[AM05] trigonal LaMnSbO6 (P312), under biaxial strain of +2% in the (0001) plane: theoretical band-gap energy = 1.38 eV
[HSE06] ludlockite PbFe4As10O22, under biaxial strain of -1% in the (001) plane (remark: not the ground state): theoretical band-gap energy = 2.52 eV
[LDA] LaH2I (R-3m): theoretical band-gap energy = 1.96 eV
[r2SCAN] CdSnO3 (R3c), R3 order with 100% unlike pairs: theoretical band-gap energy = 1.50 eV; vs experiment: CdSnO3 (Pnma): band gap 3.0 eV (powder)